First-principles data

Crystal	Space group	Case	Functional	Remark	Result	experiment
Nb6CN2	P312	-	PET-OMAD-S (machine-learned potential)	-	V/N 13.4 A^3/atom	-
tetragonal Al4InSb5	I-4m2	-	GGA-PBEsol	-	lowest Γ-point phonon frequency excluding acoustic modes (imaginary reported as negative) 39.04 1/cm	-
tetragonal PtW2	I4/mcm	-	r2SCAN meta-GGA	-	lowest Γ-point phonon frequency excluding acoustic modes (imaginary reported as negative) 67.43 1/cm	-
rhombohedral SnInAlSrO6	R3	+1% biaxial strain parallel to (11-20)	GGA-PBEsol	-	total (electronic + ionic) dielectric constant 9.9	-
infinite-layer CuSrO2	-	-	r2SCAN meta-GGA	-	ΔH_f -1.93 eV/atom	-
tetragonal AlRhRuNb	P4mm	-	DFT-LDA	-	near-Fermi-level density of states (DOS, window half-width ≈ 0.2 eV) 0.655 states/eV per atom; mean Fermi speed 4.047 10⁵ m/s	-
wurtzite BeO	P6_3mc	-	GGA-PBEsol	-	lattice thermal conductivity at 300 K, averaged over x, y and z 357.5 W/(m K); lattice thermal conductivity κ_⊥ (normal to c) at 300 K 358.3 W/(m K); κ_ph ∥ c at 300 K 356.0 W/(m K); Tr(κ_L)/3 at 300 K with zero isotopic mass variance 364.9 W/(m K)	thermal conductivity = 250 W/(m K) (substrate), thermal conductivity = 370 W/(m K) (bromellite, in the basal plane), thermal conductivity = 2.5 W/(cm K) (approximate)
monoclinic NbAs2	C2/m	+1% biaxial strain parallel to (001)	GGA-PBEsol	without LO-TO splitting	highest optical phonon frequency at Γ 288 1/cm	unstrained NbAs2 (monoclinic, C2/m): highest zone-centre phonon = 300 cm⁻¹ (single crystal, 10 K, polarized Raman scattering)
orthorhombic HfZr2N	Immm	-	PET-MAD-S 1.6 (machine-learned potential)	without LO-TO splitting	highest optical phonon frequency at Γ 541 1/cm	-
orthorhombic CdMg3O4	Pmmm	uniaxial [100] strain of +1.5%, laterally clamped	GGA-PBEsol	-	energy difference ΔE with respect to the unstrained lattice 2.008 meV/atom; uniaxial stress (tension positive) 4.052 GPa	-
cubic Ga6Ca4O13	I-43m	-	GGA-PBEsol	-	average electronic part of the relative permittivity 3.102; n_∞ (orientational average) 1.761; refractive index difference n_e − n_o 0.000	-
orthorhombic BeMgC4	Cmmm	-	DFT-LDA	-	average electronic part of the relative permittivity 5.072; n_∞ (orientational average) 2.252	-
Hf2GaO	R3m	-	HISS	-	near-Fermi-level density of states (DOS, window half-width ≈ 0.2 eV) 0.335 states/eV per atom; mean Fermi speed 4.759 10⁵ m/s	-
cubic RuMoTi2	Fm-3m	-	HSE06 hybrid DFT	-	near-Fermi-level density of states (DOS, window half-width ≈ 0.2 eV) 0.789 states/eV per atom; mean Fermi speed 5.503 10⁵ m/s	-
KLaTi2O6	Imm2	-	BEEF-vdW	-	reciprocal of the direction-averaged inverse hole effective mass 2.617 m0	-
zircon-type ThSiO4	-	-	GGA-PBEsol	-	bulk modulus B_0 177 GPa	-
rhombohedral NbV4	R-3m	12 GPa	r2SCAN meta-GGA	-	lowest Γ-point phonon frequency excluding acoustic modes (imaginary reported as negative) 176.8 1/cm	-
rhombohedral AgAuF6	R-3	-	r2SCAN meta-GGA	-	effective mass of electrons 1.27 m0	-
rhombohedral Al2In2P3Sb	R3m	-	r2SCAN meta-GGA	without LO-TO splitting	highest optical phonon frequency at Γ 436 1/cm	-
rhombohedral Zn4Mg3O7	R3m	-	GGA-PBEsol	-	bulk modulus B_0 133 GPa	-
trigonal Nb2HfZrN4	P3m1	-	MACE-MPA-0 (machine-learned potential)	-	lowest Γ-point phonon frequency excluding acoustic modes (imaginary reported as negative) 108.2 1/cm	-
monoclinic TlHg2LiSe3S	Cm	-	PET-MAD-S 1.6 (machine-learned potential)	-	bulk modulus B_0 38 GPa	-
orthorhombic Rb2ICl	Amm2	-	GGA-PBEsol	-	reciprocal of the direction-averaged inverse hole effective mass 1.630 m0; G_Hill 5.84 GPa; VRH Young's modulus 15.10 GPa; highest phonon frequency at q = 0 for the cell used in the calculation 112.4 1/cm; mixing energy relative to RbI and RbCl in the P63/mmc structure 21.48 meV/atom; ν_VRH 0.293	-
orthorhombic Ba5P4	Cmce	+3% biaxial strain parallel to (001)	r2SCAN meta-GGA	-	average electronic part of the relative permittivity 8.019; n_∞ (orientational average) 2.832	-